HSE06 hybrid DFT predicts that Pb4SnS4Se (R-3m) (+2% biaxial strain in the (0001) plane, other dimensions held) has a computed smallest direct gap of 0.738 eV, an energy relative to the unstrained structure of 8.051 meV/atom and an average in-plane normal stress (+ tensile, − compressive) of 2.319 GPa.

GGA-PBEsol predicts that Ga2STe2 (Imm2) has a computed smallest direct gap of 1.423 eV.

PET-MAD-S 1.6 (machine-learned potential) predicts that BaHgSbH (P4/nmm) has a mean atomic volume of 25.0 Å3/atom.

r2SCAN-L gives PtPd2Li (P4/mmm) an enthalpy of formation of -0.32 eV per atom.

DFT-LDA gives TiNi5Sb (P4/mmm) a mean atomic volume of 12.7 Å3/atom.

r2SCAN+D3(BJ)-ATM gives AlGaP2O8 (C2) a mean electronic dielectric constant ε_∞ of 2.350 and a long-wavelength refractive index n_∞ averaged over polarisation directions of 1.533.

HSE06+BSE gives YScGe2O7 (C2) (-2.4% biaxial strain in the (001) plane) a ground-state direct-exciton binding energy of 0.602 eV, a lowest bright exciton energy of 5.547 eV and a n(589 nm) with excitonic effects of 1.938.

GGA-PBEsol predicts that NaCdP (P63/mmc) has a direction-averaged hole mass m_h (harmonic mean) of 0.073 m_e, an arithmetic mean of the Voigt and Reuss shear moduli of 19.92 GPa, a VRH Young's modulus of 50.45 GPa, a second-order elastic constant C11 of 116.2 GPa and a second-order elastic constant C12 of 61.69 GPa.

HSE06 hybrid DFT gives orthorhombic VIr (ε_[100] = -1.5%, uniaxial) a mean atomic volume of 13.3 Å3/atom. Measurements on unstrained VIr (Cmmm) find a volume of 13.67 Å³/atom (diffraction).

HISS predicts that In6AsSb5 (P3m1) has a computed E_gap of 0.17 eV.

HSE06 hybrid DFT predicts that In2MnCdF6 (Fm-3m) (remark: not the ground state) has a softest optical mode frequency at q = 0 (negative if unstable) of -61.15 cm^-1.

r2SCAN meta-GGA predicts that CsKAuP (P21/m) (at 1 GPa) (remark: doubtful) has a static dielectric constant ε_0 of 11.4.

r2SCAN meta-GGA predicts that LaScIn2O6 (R-3) has a mean atomic volume of 15.1 Å3/atom.

GGA-PBEsol gives CdHg2Zn3S6 (P3m1) an enthalpy of formation of -0.55 eV per atom.

GGA-PBEsol predicts that ordered LuCl1.5I1.5 (P-6) has a static dielectric constant ε_0 of 8.2.

r2SCAN meta-GGA predicts that Co3Si (Pm-3m) (+1.5% biaxial strain in the (111) plane, other dimensions held) (remark: doubtful: the run may have ended in a false, metastable or unconverged electronic or spin state; without LO-TO splitting) has a maximum zone-center phonon frequency (no LO-TO splitting) of 322 cm^-1.

GGA-PBEsol predicts that GaAlNSb (Pmn21) has a calculated density of 5.391 g/cc, a mean NN distance of 2.110 Å, a lattice parameter a of 3.104 Å, a length of lattice vector b of 8.604 Å, a c of 5.362 Å and a Sb-site bond length averaged over the 4 nearest neighbours of 2.845 Å.

TASK gives Pb4MgS3Se2 (I4mm) a direction-averaged hole mass m_h (harmonic mean) of 0.323 m_e.

r2SCAN+D3(BJ) predicts that HgGaBr4 (P-1) (P = 4.5 GPa) has a mean atomic volume of 26.0 Å3/atom.

GGA-PBEsol predicts that In2SnS (I-42d) ((001) biaxial strain, ε = +1.5%) has an energy relative to the unstrained structure of 1.937 meV/atom and an average in-plane normal stress (+ tensile, − compressive) of 0.675 GPa.

PET-OMat-S (machine-learned potential) gives Cd3Hg3Se5Te (P3m1) (biaxially strained by -1.5% in the (10-10) plane, cell otherwise fixed) an energy relative to the unstrained structure of 4.189 meV/atom and an average in-plane normal stress (+ tensile, − compressive) of -1.490 GPa.

GGA-PBEsol gives Hf2Nb2CN2 (Imm2) a softest optical mode frequency at q = 0 (negative if unstable) of 127.3 cm^-1.

GGA-PBEsol predicts that PbZn4S4Te (R3m) (remark: without LO-TO splitting) has a maximum zone-center phonon frequency (no LO-TO splitting) of 337 cm^-1.

HISS predicts that Ti2VAu (P42/mmc) has a mean atomic volume of 15.5 Å3/atom.